Simulation summary

SrAuZn₂Ga (space group #107), neutral gold-on-zinc antisite defect, supercell of 25 atoms | PBEsol | density of states within about 0.4 eV of the Fermi energy: 0.460 states/eV per atom
HfPtPd₂ (space group #63) | PBEsol | bulk modulus B_0: 220 GPa
NbB2 (space group P63/mmc) | PET-OMAD-S (machine-learned potential) | E_form: -0.7 eV per atom [experiment: NbB2 (P6/mmm): formation enthalpy -180 kJ/mol (give or take 0.016, one of five measurements, from −0.60 to −0.85 eV, at 298 K)]
CsTlZn₂Sb₂ (space group #164) | DD-r2SCANH | calculated largest gap near E_F: 0.932 eV | calculated highest occupied to lowest unoccupied eigenvalue gap: 0.932 eV
Ca2SnS4 (space group Pbam), neutral H interstitial, 28-atom cell, from the pure elements | LDA (remark: doubtful: it includes the strain energy of another functional's geometry) | energy of formation: 0.2 eV
Sc₃ZrN₄ (space group #65), neutral scandium vacancy (site 2 of 2), 32 atoms per supercell, pure elements as reference | r2SCAN | energy of formation: 5.4 eV
KNa2H3Cl6 (space group C2/m) | r2SCAN (remark: doubtful) | harmonic average of the effective mass of holes over crystal directions: 1.360 m_0
TiCu2Al (space group P63/mmc) | optPBE-vdW | density of states within about 0.2 eV of the Fermi energy: 0.450 states/eV per atom
(110) CoNiAs surface (space group #216), 3.8 Å thick | PBEsol | density of states within about 0.2 eV of the Fermi energy: 1.045 states/eV per atom
HfAu5Zn4 (space group P4/mmm), Hg substituting for Zn (site 1 of 2), 1 in 16 | PBEsol | ΔE_sub: 0.7 eV
(112̄0) Ti₃AgTe₆ surface (space group #148), 9.8 Å thick | HSEsol | density of states within about 0.2 eV of the Fermi energy: 0.281 states/eV per atom
Au4In7Bi (space group P-43m), Zn substituting for In (site 1 of 3), 1 in 14 | r2SCAN | density of states within about 0.4 eV of the Fermi energy: 0.323 states/eV per atom
In8P5As3 (space group P3m1), Si substituting for P (site 5 of 5), 1 in 15 | HSE06 | ΔE_sub: 2.0 eV
(101) MoGeSi surface (space group #129), 12.4 Å thick | optB88-vdW | work function: 5.0 eV
Ba2Ir3O9 (space group I23), Sb substituting for Ir, 1 in 6 | TM (remark: doubtful: it includes the strain energy of another functional's geometry) | ΔE_sub: -3.2 eV
Mg₄IrPtAl₂ (space group #187), palladium-for-platinum substitution, 1/4 substitution | r2SCAN+SOC | ΔE_sub: 1.0 eV
Sc₅Cu₄Al, (101) surface slab, thickness ≈ 13 Å, indexed as {510} in the underlying cubic cell, Pd substituted for the outermost Cu | r2SCAN (remark: doubtful) | work function: 3.7 eV
YbPt₂B (space group #180) | r2SCAN+SOC (remark: doubtful: the average over energy may be far from the value at the Fermi level itself, and can even change the other way) | density of states within about 0.4 eV of the Fermi energy: 2.742 states/eV per atom
Ca₂Cu₄ZnGe₃ (space group #115), gallium-for-zinc substitution, 1/4 substitution | PBEsol | density of states within about 0.4 eV of the Fermi energy: 0.387 states/eV per atom
PtAg₄Cu₃ (space group #47) | SevenNet-0 (machine-learned potential) | Debye temperature from elastic wave velocities: 213.5 K
Hf₅TiN₆ (space group #10), neutral titanium-on-hafnium antisite defect (site 3 of 3), 24 atoms per supercell, pure elements as reference | r2SCAN+SOC (remark: doubtful: it includes the strain energy of another functional's geometry) | energy of formation: 0.0 eV
Au₄In₃Sn₃ (space group #156) | HSE06 | density of states within about 0.4 eV of the Fermi energy: 0.288 states/eV per atom
Sr₂Zn₃InAl₄ (space group #21), gallium-for-zinc substitution (4-fold site), 1/9 substitution | r2SCAN | density of states within about 0.4 eV of the Fermi energy: 0.303 states/eV per atom
Cd3Zn2SeTe4 (space group Imm2) | MACE-MPA-0 (machine-learned potential) | mean atomic volume: 32 Å^3/atom
(110) RuRhZnSn surface (space group #216), 6.5 Å thick | HSE06 (remark: doubtful: it includes the strain energy of another functional's geometry) | γ_surf: 1.8 J/m²
(101̄0) Sc₃Pd₂In₃ surface (space group #189), 6.4 Å thick | optB88-vdW | density of states within about 0.2 eV of the Fermi energy: 0.932 states/eV per atom
(101̄0) Al₂GaB₃N₆ surface (space group #157), 4.3 Å thick | MACE-MPA-0 (machine-learned potential) | γ_surf: 1.1 J/m²
SnGe (space group #156), neutral germanium vacancy (site 1 of 6), Ge-rich limit, 36-atom supercell | MACE-MPA-0 (machine-learned potential) | energy of formation: 1.0 eV
(110) TaPd surface (space group #129), 7.0 Å thick | HSE06 | density of states within about 0.2 eV of the Fermi energy: 0.520 states/eV per atom
(010) Pt₃Pd₂Ga surface (space group #12), 4.2 Å thick | HISS | density of states within about 0.2 eV of the Fermi energy: 0.519 states/eV per atom
SbAuF6 (space group P-1) | PBEsol | a-axis lattice constant: 5.353 Å | unit-cell edge length b: 5.816 Å | c-axis lattice parameter: 5.911 Å
SrCaZnN₂ (space group #107) | PBEsol | mean atomic volume: 17 Å^3/atom